Simulation summary

CoTlSi [P21/m]
functional: HSE06
V/N: 16 Å³ per atom

CaLaNb2O6 [R32]
functional: HSE12s+SOC
V/N: 13 Å³ per atom

orthorhombic In2BiSbS6 [Pmn21], +0.75% biaxial strain in the (100) plane
functional: RS-DDH
calculated smallest direct gap: 2.533 eV

GeSiC [P3m1], at 6 GPa
functional: HSE12s
D(E) averaged from about 0.2 eV below to about 0.2 eV above E_F: 0.150 states/eV per atom

orthorhombic Cu2SnO3 [Imm2]
functional: r2SCAN
D_calc: 6.275 g cm⁻³
mean distance to the closest neighbouring atom: 1.973 Å
lattice parameter a: 3.399 Å
unit cell dimension b: 11.10 Å
lattice constant c: 4.123 Å
average O-site bond length (4 nearest neighbors): 2.095 Å

orthorhombic scandium disilicide (ScSi2) [Cmcm]
functional: PBEsol
lowest zone-center optical phonon frequency (negative if imaginary): 160.4 1/cm

hexagonal Ta4GaZnC2 [P-6m2]
functional: WC
remark: doubtful: it includes the strain energy of another functional's geometry
formation energy from the elements: -0.5 eV atom⁻¹

trigonal Ir2Cd3 [P-3m1]
functional: vdW-DF-C09
D(E) averaged from about 0.2 eV below to about 0.2 eV above E_F: 0.631 states/eV per atom

rhombohedral RuNi2Ag [R-3m]
functional: HSE06
lowest zone-center optical phonon frequency (negative if imaginary): 66.74 1/cm

monoclinic SbAlPAs [Cc], on the lattice of TlAlPAs
functional: TASK
D(E) averaged from about 0.2 eV below to about 0.2 eV above E_F: 0.244 states/eV per atom

tetragonal K2HgSnSe4 [I-42m], -3% biaxial strain in the (001) plane
functional: SG4
V/N: 27 Å³ per atom
measured: unstrained K2HgSnSe4 (I-42m): volume 28.27 Å³/atom (diffraction)

orthorhombic Ta3W5 [Cmmm]
functional: r2SCAN
V/N: 17 Å³ per atom

tetragonal Pt2AuCu [P4/mmm]
functional: rev-vdW-DF2
remark: doubtful: it includes the strain energy of another functional's geometry
formation energy from the elements: 0.0 eV atom⁻¹

monoclinic NaH2I [P21/m]
functional: PBEsol+D3(BJ)
lowest zone-center optical phonon frequency (negative if imaginary): -192.5 1/cm

W2Nb [Cmmm]
functional: MS2
D(E) averaged from about 0.2 eV below to about 0.2 eV above E_F: 0.434 states/eV per atom

monoclinic HfMoTe4 [P2]
functional: r²SCAN+rVV10
D_calc: 7.765 g cm⁻³
mean distance to the closest neighbouring atom: 2.773 Å
avg. distance from Hf to its 6 NNs: 2.857 Å